## BaSrTeBr2 (space group P2/m, no. 10)
TASK results
calculated VBM–CBM gap: 4.1 eV

## monoclinic ZrO2 (space group P21/c), -2.4% uniaxial strain along [010]
PBEsol0 results
calculated VBM–CBM gap: 6.1 eV
experiment: unstrained ZrO2 (P21/c): band gap 5.5 eV